ScIn3N4 in Pm-3m, +2.4% uniaxial strain along [111] by PET-MAD-S 1.6 (machine-learned potential) (remark: without LO-TO splitting) => highest optical phonon frequency at Γ 492 cm⁻¹
cubic perovskite YAlO3 in Pm-3m by GGA-PBE (remark: without LO-TO splitting) => highest optical phonon frequency at Γ 757 cm⁻¹
HfO$_6$PbTi$_2$ in R32 by SevenNet-0 (machine-learned potential) (remark: without LO-TO splitting) => highest optical phonon frequency at Γ 581 cm⁻¹
In$_2$PdSn$_2$ in I4mm by PET-OMAD-S (machine-learned potential) (remark: without LO-TO splitting) => highest optical phonon frequency at Γ 127 cm⁻¹
O$_6$SrTi$_3$ in P4/mmm by MACE-MPA-0 (machine-learned potential) (remark: without LO-TO splitting) => highest optical phonon frequency at Γ 722 cm⁻¹
pretulite (O$_4$PSc), -1.5% [110] uniaxial strain by GGA-PBEsol (remark: without LO-TO splitting) => highest optical phonon frequency at Γ 1057 cm⁻¹
AlSb in F-43m by GGA-PBE (remark: without LO-TO splitting) => highest optical phonon frequency at Γ 305 cm⁻¹ [experiment: highest zone-centre phonon 319 cm⁻¹ (infrared reststrahlen reflectivity)]
Sr2ZrHfO6 in Amm2 by MACE-MPA-0+D3(BJ) (machine-learned potential) (remark: without LO-TO splitting) => highest optical phonon frequency at Γ 804 cm⁻¹